At the SCAN level, TaW7 (C2/m) shows a density of electronic states g(E) within roughly 0.2 eV on either side of the Fermi level of 0.374 states/eV per atom. At the DFT (PBEsol) level, NiIr3Si4 (R3, rhombohedral) shows a density of electronic states g(E) within roughly 0.2 eV on either side of the Fermi level of 0.285 states/eV per atom. At the optB88-vdW level, Sn2AuPd5 (Amm2, orthorhombic) (at 4 GPa) shows a density of electronic states g(E) within roughly 0.2 eV on either side of the Fermi level of 0.403 states/eV per atom. According to DFT-LDA, PtNiGeSi (Pm) (at 5 GPa) has a density of electronic states g(E) within roughly 0.2 eV on either side of the Fermi level of 0.252 states/eV per atom. According to r2SCAN meta-GGA, BaSrHgAs2 (P3m1) (+4.5% uniaxial strain along [1-100]) (remark: doubtful) has a density of electronic states g(E) within roughly 0.2 eV on either side of the Fermi level of 0.094 states/eV per atom. At the DFT (PBE) level, VTaSe5 (I4mm, tetragonal) shows a density of electronic states g(E) within roughly 0.2 eV on either side of the Fermi level of 0.665 states/eV per atom. According to SCAN, In6CS (P-6m2, hexagonal) has a density of electronic states g(E) within roughly 0.2 eV on either side of the Fermi level of 0.538 states/eV per atom. According to DFT-LDA, Ti5Al2C3 (R-3m) (-3% biaxial strain in the (0001) plane) has a density of electronic states g(E) within roughly 0.2 eV on either side of the Fermi level of 0.371 states/eV per atom. At the PW91 level, SnGe (P6_3mc, hexagonal) (-2.4% uniaxial strain along [0001]) shows a density of electronic states g(E) within roughly 0.2 eV on either side of the Fermi level of 0.048 states/eV per atom, a ΔE vs. the undeformed cell of 5.555 meV/atom and an applied uniaxial stress (σ > 0 for tension) of -2.457 GPa. At the DFT (PBEsol) level, Y2RhZn (P4/mmm) (remark: doubtful) shows a density of electronic states g(E) within roughly 0.2 eV on either side of the Fermi level of 0.696 states/eV per atom and a mean magnitude of the group velocity on the Fermi surface of 4.151 10⁵ m/s. According to r2SCAN+SOC, ThSi (P6_3/mmc, hexagonal) (started as wurtzite) has a density of electronic states g(E) within roughly 0.2 eV on either side of the Fermi level of 0.267 states/eV per atom, a mean magnitude of the group velocity on the Fermi surface of 2.776 10⁵ m/s and a ΔE (vs. Pnma phase) of 437.7 meV/atom. At the DFT (PBEsol) level, Zn2NiSc (Fm-3m, cubic) shows a density of electronic states g(E) within roughly 0.2 eV on either side of the Fermi level of 0.466 states/eV per atom, a mean magnitude of the group velocity on the Fermi surface of 5.057 10⁵ m/s, a Voigt–Reuss–Hill shear modulus of 27.83 GPa, a Hill-averaged Young's modulus of 77.35 GPa, an elastic stiffness constant C11 of 124.0 GPa and an elastic stiffness constant C12 of 113.4 GPa. According to DFT (PBEsol), B2 NiMn (Pm-3m, cubic) has a density of electronic states g(E) within roughly 0.2 eV on either side of the Fermi level of 0.777 states/eV per atom, a mean magnitude of the group velocity on the Fermi surface of 3.461 10⁵ m/s, an electron spin polarization in an energy window around E_F of -63.11 %, an elastic stiffness constant C12 of 172.4 GPa, an elastic stiffness constant C44 of 120.7 GPa and a largest single-site spin moment (m_max) of 3.333 Bohr magnetons. According to DFT (PBEsol), Al4NiPt2Co (Amm2, orthorhombic) (+1.5% biaxial strain in the (001) plane) has a density of electronic states g(E) within roughly 0.2 eV on either side of the Fermi level of 0.503 states/eV per atom, a ΔE vs. the undeformed cell of 4.963 meV/atom and an average in-plane stress (σ_xx + σ_yy)/2 (tensile > 0) of 3.945 GPa. At the r2SCAN meta-GGA level, rock-salt SnSb (Fm-3m) shows a density of electronic states g(E) within roughly 0.2 eV on either side of the Fermi level of 0.401 states/eV per atom, a mean magnitude of the group velocity on the Fermi surface of 14.10 10⁵ m/s, a Voigt–Reuss–Hill shear modulus of 30.49 GPa, a Hill-averaged Young's modulus of 77.70 GPa, an elastic stiffness constant C11 of 128.5 GPa and an elastic stiffness constant C12 of 21.82 GPa. At the MS2 level, AgMo (Cmme, orthorhombic) shows a density of electronic states g(E) within roughly 0.2 eV on either side of the Fermi level of 0.579 states/eV per atom and a mean magnitude of the group velocity on the Fermi surface of 5.767 10⁵ m/s. According to r2SCAN+rVV10, NbTiS4 (P-6m2) (+1.12% shear strain between [11-20] and [1-100]) has a density of electronic states g(E) within roughly 0.2 eV on either side of the Fermi level of 0.481 states/eV per atom. According to DFT-LDA, CuCo2Ru (Cm, monoclinic) has a density of electronic states g(E) within roughly 0.2 eV on either side of the Fermi level of 1.433 states/eV per atom, a mean magnitude of the group velocity on the Fermi surface of 2.160 10⁵ m/s, an electron spin polarization in an energy window around E_F of -22.76 % and a largest single-site spin moment (m_max) of 1.424 Bohr magnetons. At the DFT (PBEsol) level, Mo2HfN3 (P-3m1, trigonal) shows a density of electronic states g(E) within roughly 0.2 eV on either side of the Fermi level of 0.492 states/eV per atom. At the RPBE level, LiAgH2O2 (Pm, monoclinic) (at 8 GPa) shows a density of electronic states g(E) within roughly 0.2 eV on either side of the Fermi level of 0.018 states/eV per atom. When Nb (Im-3m) is measured, the plasma energy is 7.91 eV (from infrared Drude fit, optical) and the product of resistivity and mean free path is 3.72 10⁻¹⁶ Ω m² (the material constant of Mayadas et al.). At the DFT (PBEsol) level, Nb (Im-3m) shows a density of electronic states g(E) within roughly 0.2 eV on either side of the Fermi level of 1.478 states/eV per atom, a mean magnitude of the group velocity on the Fermi surface of 5.738 10⁵ m/s, an orientationally averaged unscreened plasma frequency of 9.425 eV and an orientation-averaged ρλ product of 3.835 10⁻¹⁶ Ω m². According to DFT-LDA, In6ZrBa (P4/mmm, tetragonal) (+2% uniaxial strain along [001]) has a density of electronic states g(E) within roughly 0.2 eV on either side of the Fermi level of 0.473 states/eV per atom. At the DFT (PBEsol) level, CoIrAl2 (P4/mmm) (on the lattice of CoAgAl2) shows a density of electronic states g(E) within roughly 0.2 eV on either side of the Fermi level of 0.499 states/eV per atom, an orientationally averaged unscreened plasma frequency of 5.432 eV, a basal-plane Drude plasma energy ħω_p of 4.878 eV, a Drude plasma frequency for light polarized along c of 6.397 eV, an orientation-averaged ρλ product of 10.26 10⁻¹⁶ Ω m² and a basal-plane ρλ of 13.33 10⁻¹⁶ Ω m². At the DFT (PBE) level, ZrSi (Cmmm) shows a density of electronic states g(E) within roughly 0.2 eV on either side of the Fermi level of 0.467 states/eV per atom.